First-principles data

## Al4Pt2TaTi in #25, neutral Al monovacancy (V(Al)) (site 2 of 4), 32-atom cell, μi = μi(pure element)
PBEsol results
formation energy: 2.31 eV

## Nb2Cs5S4Br9 in #71, neutral Cs monovacancy (V(Cs)) (6-fold site), supercell of 40 atoms
r²SCAN results
theoretical widest gap near the Fermi level: 1.881 eV
theoretical gap between filled and empty levels: 0.000 eV

## Al4InAg3La2 in #115, neutral Ag-on-La antisite defect (Ag(La)), 30-atom cell, μi = μi(pure element)
HSE06 results
remark: doubtful: it includes the strain energy of another functional's geometry
formation energy: 3.67 eV

## Hf2S in #194, Fe-on-Hf substitution (Fe(Hf)), on 1 of 16 sublattice sites
r²SCAN results
density of states within about 0.4 eV of the Fermi level: 0.438 states/eV per atom
spin polarisation near the Fermi level: -20.92 %
net spin moment of the cell: 4.032 μB
largest spin moment on one atom: 3.352 μB

## Sn12SrNa10 in #217, neutral Na-on-Sn antisite defect (Na(Sn)), supercell of 46 atoms
vdW-DF-C09 results
net spin moment of the cell: 0.949 μB

## La5P4Sb in C2/m, neutral La vacancy (next to 6 P), 30-atom cell
HSE12s results
density of states within about 0.4 eV of the Fermi level: 0.436 states/eV per atom

## BaSrPdAl in R3m, (11-20) surface, 8.8 Å film
PBEsol results
surface energy: 0.61 J/m²

## ordered In0.8Ga0.2N in #160, neutral F interstitial (F(i)), supercell of 30 atoms
r²SCAN+D3(BJ) results
theoretical widest gap near the Fermi level: 0.240 eV
theoretical gap between filled and empty levels: 0.240 eV
experimental value: In0.8Ga0.2N (alloy, P63mc): band gap = 0.98 eV (film, 10 K, photoluminescence)

## AlPt2TiSr in #119, Sn-on-Al substitution (Sn(Al)), on 1 of 5 sublattice sites
r²SCAN+SOC results
density of states within about 0.4 eV of the Fermi level: 0.800 states/eV per atom

## Pd6SiSb2(10-10) surface in #189, film 18.1 angstroms in thickness
MVS results
theoretical band gap: 0.00 eV

## AlCuIrNb(1 1 0) surface in #216, film 4.3 angstroms in thickness
PET-OMat-S+D3(BJ) (machine-learned potential) results
surface energy: 2.45 J/m²

## InAl5 in P4/mmm, (110) surface, 4.2 Å film
LDA results
work function: 4.48 eV

## Cu5Ni2Pt(1 0 0) surface in #139, film 9.0 angstroms in thickness
LDA results
remark: doubtful: it includes the strain energy of another functional's geometry
surface energy: 2.57 J/m²

## TiTaMo2 in Cmcm
EAM (force field) results
shear modulus (Hill average): 85.98 GPa
Young's modulus (Hill average): 225.7 GPa
Poisson's ratio (Hill average): 0.312
longitudinal speed of sound in a polycrystal: 5.457 km/s
transverse speed of sound in a polycrystal: 2.851 km/s
elastic Debye temperature: 372.9 K

## HoNiBi in F-43m
v2-sregTM results
density of states within about 0.2 eV of the Fermi level: 2.624 states/eV per atom
mean Fermi velocity: 0.766 10⁵ m/s
spin polarisation near the Fermi level: -85.16 %
largest spin moment on one atom: 3.647 μB

## ZrY5N6 in #12
r²SCAN+SOC results
remark: doubtful: it includes the strain energy of another functional's geometry
formation energy: -1.99 eV per atom